Simulation summary

Crystal; Symmetry; Theory; Average volume per atom [Å³/atom]; experiment
RuGa; #12; r2SCAN meta-GGA; 13.8; RuGa (Pm-3m): volume 13.64 Å³/atom (diffraction)
Zn3InSb3; #148; r²SCAN+rVV10; 25.1; -
CaIrGa3Al; #51; r2SCAN meta-GGA; 18.4; -
La12Ni5In; #71; r2SCAN meta-GGA; 29.0; -
Ba4Y2Cu5O14; Cm; r2SCAN meta-GGA; 13.8; -
YMn4B4; #13; r2SCAN meta-GGA; 11.0; -
Hf5Mn4Zn; #123; r2SCAN meta-GGA; 17.1; -
vanadium(V) fluoride; #62; r²SCAN+rVV10; 13.6; -
Ca2PdGe; #11; r2SCAN meta-GGA; 24.9; -
CaY2Sc; P4/mmm; r2SCAN meta-GGA; 33.6; -
Cs3HSe2O8; #15; r2SCAN meta-GGA; 19.8; volume 19.81 Å³/atom (diffraction)
C19H18OS; #2; r²SCAN+rVV10; 9.2; -
TlCd2MnBr8; #2; r²SCAN+U+rVV10; 30.7; -
MnV3O8; #8; r²SCAN+U; 11.5; -
YIr2Al2; I4/mmm; r2SCAN meta-GGA; 17.8; -
CuAg2Zn5; I4/mmm; r2SCAN meta-GGA; 14.3; -